Calculated properties

DD-r2SCANH with spin-orbit coupling run on Ba2 Hf1 Li2 S5 (C2/m) finished: calculated band gap = 2.59 eV
r²SCAN run on Ba24 O48 S1 W7 (Fm3̄m) finished: heat of formation = -2.76 eV per atom
G0W0 from r2SCAN run on Ga3AlN4 (Pm), start: r²SCAN finished: lowest direct QP gap from one-shot GW starting from r2SCAN = 4.12 eV, smallest vertical gap minus band gap by single-shot GW on r2SCAN orbitals = 0.00 eV [experimental value: Ga3AlN4 (alloy, P63mc): band gap = 3.95 eV (film, 106 nm, 300 K, spectroscopic ellipsometry)]
r²SCAN run on α-Ta₃P finished: heat of formation = -0.67 eV per atom
r²SCAN run on Ti5Al2C2N (R-3m) finished: heat of formation = -1.04 eV per atom
r²SCAN run on ordered Zr₀.₅Ti₀.₅Co₂ (F4̄3m), (210) surface finished: surface energy γ = 2.52 J m⁻²
r²SCAN run on Ag16Mg8Ge7SiO32 (I-4), (112) surface finished: surface energy γ = 0.94 J m⁻²
r²SCAN run on Mo1 O6 Sc2 (P4₂/mnm) finished: electronic dielectric permittivity εel (r2SCAN meta-GGA) = 5.66
r²SCAN run on TaRhGe (Pnma) finished: calculated density = 12.95 g/cm^3, decomposition energy (negative if stable) = 27 meV per atom, cohesion energy = 6.35 eV per atom, D(EF) = 0.17 per eV per atom
r2SCAN+rVV10 run on Ca2SnO4 (Pbam) finished: calculated density = 4.84 g/cm^3, decomposition energy (negative if stable) = -24 meV per atom, cohesion energy = 5.56 eV per atom
r²SCAN run on Mo1 Ni1 P2 (P6₃/mmc), Heᵢ defect (remark: in a cell of 24 atoms) finished: interstitial helium binding energy = -3.64 eV, change in cell volume induced by one extra helium atom = 7.0 Å³
r2SCAN+rVV10 run on Al2 Te6 Zn3 (C2), V_Te⁰ defect, Te-rich limit finished: defect formation enthalpy ΔHf = 2.71 eV
r2SCAN+U run on Fe3TiO6 (P1), (001) surface, on: anion finished: energy of adsorption Ead of H bound to an anion = -0.89 eV
r²SCAN run on Fe1 Ge2 Zr2 (C2/m) finished: magnetic moment per atom = 0.00 μB per atom
r2SCANh run on Cu24 P8 S15 Se16 Te1 (P1) finished: calculated band gap including spin-orbit coupling = 1.52 eV, calculated density = 4.98 g/cm^3, decomposition energy (negative if stable) = 23 meV per atom
r²SCAN run on Mo3 O12 Y2 (Pba2), (001) surface finished: energy of adsorption Ead of H bound to an anion = 0.57 eV
r²SCAN run on AgGa5O8 (F-43m), (100) surface finished: surface energy γ = 0.66 J m⁻²
r²SCAN run on Al3 Co3 Si4 (Im3̄m) finished: heat of formation = -0.35 eV per atom
HSEsol run on Ag16 Be8 Si7 Sn1 Te32 (I4̄) finished: heat of formation = -0.24 eV per atom
r2SCAN+rVV10 run on Hg2 Sc7 Te2 (Imm2) finished: V/N = 23.6 Å^3/atom
r2SCAN+U+rVV10 run on tetragonal Sr₂NiWO₆, (100) surface finished: ionization potential = 6.04 eV
r2SCAN+D4 run on Au1 Ge1 Te1 (Pbcn) finished: calculated density = 8.38 g/cm^3, decomposition energy (negative if stable) = -40 meV per atom
r²SCAN run on Li1 Nb3 O10 Sr2 (I4̄m2) finished: heat of formation = -3.04 eV per atom
a hybrid's calculation of manganese's light (HSE06 ΔSCF on r2SCAN+U's structure, scaled to measurement) run on Hg1 Mg2 S4 Zn1 (I4̄2m) finished: Mn²⁺ emission energy = 2.14 eV
r²SCAN run on Al1 Ca1 Ni2 (P6₃/mmc) finished: calculated density = 4.25 g/cm^3, decomposition energy (negative if stable) = 41 meV per atom, cohesion energy = 4.10 eV per atom, D(EF) = 0.58 per eV per atom
r2SCAN+U run on B2 Ge1 Ni1 O6 (R3̄) finished: shear modulus = 111 GPa, Young's modulus = 281 GPa
HSE run on Al12 Ba1 O24 Se2 Sr7 (R3m) finished: calculated band gap = 3.99 eV
r2SCAN+rVV10 run on Ba1 Ge4 O9 (P321) finished: shear modulus = 49 GPa, Young's modulus = 127 GPa
r2SCAN+rVV10 run on Ag5 Cd1 Mg2 (C2/m) finished: shear modulus = 29 GPa, Young's modulus = 79 GPa
r²SCAN run on Hg1 Ti2 W1 (P4/mmm) finished: heat of formation = -0.11 eV per atom
r2SCAN+rVV10 run on LuPt2Cu3 (R3m), (0001) surface finished: surface energy γ = 1.93 J m⁻²
the study of doping limits (r2SCAN, against HSE06's band edges) run on antiperovskite Mg₃SbN finished: EC − EF at the n-type doping limit = -0.42 eV, E_pin(p-type) − E_VBM = -0.32 eV